Formula  Symmetry  Case  Functional  Result  experimental value
BaTaS3  P63/mmc  Nb substituting for Ta, 16.7% Nb  r2SCAN  a-axis lattice constant 6.922 angstrom; c-axis lattice parameter 5.702 angstrom; average bond length at the dopant site (6 nearest neighbors) 2.501 angstrom; relative variation of the volume per atom 0.018 %  -
TiAl3-type Ga3Nb  -  -  PBEsol  a-axis lattice constant 3.781 angstrom; c-axis lattice parameter 8.688 angstrom; mass density 8.077 g cm⁻³; mean nearest-neighbor separation 2.674 angstrom; minimum atomic pair distance r_min 2.674 angstrom  a = 3.78, c = 8.71 Å (D022)
BiSbSeTe2  R3m  -  PBE+D3(BJ)  a-axis lattice constant 4.244 angstrom; c-axis lattice parameter 29.51 angstrom; mass density 7.197 g cm⁻³; mean nearest-neighbor separation 3.018 angstrom; mean interlayer spacing ⟨d⟩ 9.836 angstrom  -
chalcopyrite magnesium silicon diphosphide  -  -  PBE  a-axis lattice constant 5.746 angstrom; c-axis lattice parameter 10.25 angstrom  a = 5.721 Å